[GGA-PBE] GeO8Si2Sn in P1, #1, +1% biaxial strain in the (001) plane: mean atomic volume = 16.7 A^3/atom
[SCAN] BeP2SSc2 in P-6m2, #187: mean atomic volume = 21.2 A^3/atom
[r2SCAN meta-GGA] GeSi5W3 in Cm, #8: mean atomic volume = 13.7 A^3/atom
[PBE+U] BaCoAlF7 in C2/c: mean atomic volume = 13.8 A^3/atom
[vdW-DF-C09] BaO6PbSn2 in Amm2, #38: mean atomic volume = 14.3 A^3/atom
[SevenNet-0 (machine-learned potential)] O5Ta2 in Pmm2, #25, +1% biaxial strain in the (001) plane (remark: doubtful): mean atomic volume = 12.9 A^3/atom; vs experimental value: unstrained O5Ta2 (Pmmm): volume 12.73 Å³/atom (diffraction)
[DFT-LDA] TiCoSi in Pnma, +3% uniaxial strain along [010]: mean atomic volume = 12.5 A^3/atom
[GGA-PBEsol] Ge3PdPt3Si in Pm, #6: mean atomic volume = 15.8 A^3/atom
[SevenNet-0 (machine-learned potential)] CdO3Sn in C2/m, #12: mean atomic volume = 14.6 A^3/atom
[r2SCAN meta-GGA] Al2B3N3P2 in Cm, #8, at 5 GPa: mean atomic volume = 9.9 A^3/atom
[GFN1-xTB (tight binding)] Al3As4B in Amm2, #38, Pm order: mean atomic volume = 19.5 A^3/atom
[rev-vdW-DF2] GaB3N3P in P-6m2: mean atomic volume = 13.6 A^3/atom